Calculated properties

Crystal & Space group & System & Theory & Cell volume per atom [Å³ per atom] & measured \\
\hline
Al3P2As & P3m1, No. 156 & uniaxial strain ε = +1% along [0001] & GFN1-xTB (tight binding) & 21.6 & - \\
HfZr2S6 & P-3m1, No. 164 & (0001) in-plane biaxial strain of -4.5% & DFT (PBEsol) & 19.2 & - \\
Co3Ni3Cu2 & Pmm2, No. 25 & (100) in-plane biaxial strain of +2% & DFT (PBEsol) & 10.9 & - \\
hexagonal GaN & - & (11-20) in-plane biaxial strain of +1.5% & DFT (PBEsol) & 11.8 & unstrained GaN (P63mc): volume 11.52 Å³/atom (diffraction) \\
Cu2AlGaO4 & Imm2, No. 44 & (001) in-plane biaxial strain of -0.5% & r2SCAN meta-GGA & 10.4 & - \\
ZrNbSiN & R3m, No. 160 & - & MACE-MPA-0 (machine-learned potential) & 14.8 & - \\
wolframite-type ScTaO4 & P2/c & - & DFT (PBE) & 12.0 & - \\
TiAl & R-3m, No. 166 & - & DFT-LDA & 15.9 & - \\